First-principles data

Formula; Space group; System; measured; Method; Theoretical band gap [eV]
GeC; P63/mmc; -2.4% uniaxial strain along [0001]; -; HSE06; 0.87
CsTlIn2ICl3; No. 8; -; -; HISS; 2.77
Fe5Al3; Im-3m; +1% biaxial strain in the (001) plane; -; LDA; 0.00
SrSiNbVO8; No. 143; -; -; HSE06; 4.54
ilmenite-type MgGeO3; -; uniaxial strain ε = -1% along [1-100]; unstrained MgGeO3 (Pbca): optical gap 5.68 eV (polycrystal, 295 K, diffuse reflectance); AM05; 4.06
W5S6; No. 163; -; -; HSE06; 0.00
wolframite InTaO4; No. 13; -; -; DD-RSH-CAM; 6.27
BTe; Fmm2; +2.25% shear strain between [010] and [100]; -; HSE06; 1.99